Task: estimate the r²SCAN result for C4MoW2Zr (space group P2/m).
Answer: volume 11 Å³ per atom

Q: What does PBEsol+D3(BJ) give for C10H6Cl2N2S2 (space group P-1) (at a pressure of 1 GPa)?
A: The volume is 11 Å³ per atom.
Measurements on C10H6Cl2N2S2 (P-1) at ambient pressure find a volume of 12.72 Å³/atom (153 K, diffraction).

Task: estimate the r2SCAN0 result for wurtzite magnesium telluride (ε_[11-20] = -4.5%, uniaxial).
Answer: volume 33 Å³ per atom
Experimentally, unstrained MgTe (P63mc) has a volume of 33.00 Å³/atom (diffraction).

Task: estimate the r²SCAN result for Ge2SiN4 (space group I-42d) (+1% uniaxial strain along [001]).
Answer: volume 11 Å³ per atom

Task: estimate the revTPSS result for Ag3Hf4Ru (space group P4/mmm).
Answer: volume 18 Å³ per atom

Q: What does GGA-PBEsol give for chalcopyrite BCuS2 (under biaxial strain of +1.6% in the (100) plane)?
A: The volume is 14 Å³ per atom.

Task: estimate the GGA-PBEsol result for Ba5Bi2OS (space group P4/mmm).
Answer: volume 36 Å³ per atom

Task: estimate the MACE-MPA-0 (machine-learned potential) result for AlGa2N3 (space group Cm).
Answer: volume 11 Å³ per atom

Q: What does r²SCAN give for O6SnV2 (space group P-31m) (AFM stacking of FM (0001) layers)?
A: The volume is 10 Å³ per atom.

Task: estimate the vdW-DF2 result for Al7Au2Y3 (space group R-3m).
Answer: volume 20 Å³ per atom

Task: estimate the r²SCAN result for Ba2SrZr2SnO9 (space group P-3m1).
Answer: volume 14 Å³ per atom

Q: What does r²SCAN give for ordered Ti2Zn0.5Cd0.5 (space group Pmmn)?
A: The volume is 17 Å³ per atom.

Task: estimate the GGA-PBEsol result for fluorite-type platinum dialuminide (ε_[111] = +2%, uniaxial).
Answer: volume 17 Å³ per atom
As measured, unstrained PtAl2 (Fm-3m) has a volume of 17.20 Å³/atom (diffraction).

Q: What does r²SCAN give for ordered Ta0.75Nb0.25Al3 (space group Im-3m)?
A: The volume is 16 Å³ per atom.

Task: estimate the r²SCAN result for Na6Si2O7 (space group P2/c) (+1% biaxial strain in the (001) plane).
Answer: volume 13 Å³ per atom

Task: estimate the r²SCAN result for CrFeO6Sr4 (space group C2/m) (ε_[001] = -0.8%, uniaxial).
Answer: volume 15 Å³ per atom